Computed values

With r2SCAN+rVV10, we obtain for Ta16Cr15TeO88 in #160 a volume per atom of 14.1 Å^3/atom. With r2SCAN+U, we obtain for Mg2Mn3O8 in P63mc a volume per atom of 10.2 Å^3/atom. With r2SCAN, we obtain for Pd32IrFe31 in #139 a volume per atom of 13.7 Å^3/atom. With r2SCAN+rVV10, we obtain for CdSbO2F in #11 a volume per atom of 15.2 Å^3/atom. Calculations on CuPt4Fe3 in #123 with r2SCAN yield a volume per atom of 13.8 Å^3/atom. With r2SCAN, we obtain for Ni8YCa3 in #160 a volume per atom of 15.0 Å^3/atom. Calculations on InMg2AgSe4 in #31 with r2SCAN yield a volume per atom of 27.2 Å^3/atom. With r2SCAN, we obtain for C40 NbGe2 (non-spin-polarized) a volume per atom of 16.2 Å^3/atom. With r2SCAN, we obtain for ZrPbO4 in #30 a volume per atom of 13.0 Å^3/atom. With r2SCAN+rVV10, we obtain for ordered CdSnSb1.5P0.5 in #5 a volume per atom of 31.9 Å^3/atom. With r2SCAN+rVV10, we obtain for Ti5SiSb2 in I4/mcm a volume per atom of 17.1 Å^3/atom. With r2SCAN, we obtain for Cu2SrGeSe4 in #152 a volume per atom of 24.1 Å^3/atom. Calculations on In2BaO4 in #62 with r2SCAN yield a volume per atom of 14.2 Å^3/atom. Measurements on In2BaO4 (P21/c) find a volume of 14.68 Å³/atom (diffraction). With HSE06, we obtain for Ruddlesden–Popper Sn2Ba3O7 a volume per atom of 15.3 Å^3/atom. Calculations on NaAsS2 in P21/c with r2SCANh yield a volume per atom of 23.6 Å^3/atom. Measurements on it find a volume of 23.00 Å³/atom (diffraction). Calculations on BaScNi4P4 in P4/mmm with r2SCAN yield a volume per atom of 15.5 Å^3/atom.